Computed values

C$_2$CsPdRb (space group #156); PBEsol; volume 27.1 Å³ per atom
Al$_3$As$_3$Ga$_4$Sb$_4$ (space group #44); r2SCAN+SOC; volume 26.4 Å³ per atom
CsAgZnSe2 (space group Cmme); HSE06; volume 30.4 Å³ per atom
strontium metatantalate (space group #123), +1% biaxial strain in the (001) plane; HSE06; volume 13.9 Å³ per atom [lab value: unstrained SrTa2O6 (Pnma): volume 13.12 Å³/atom (diffraction)]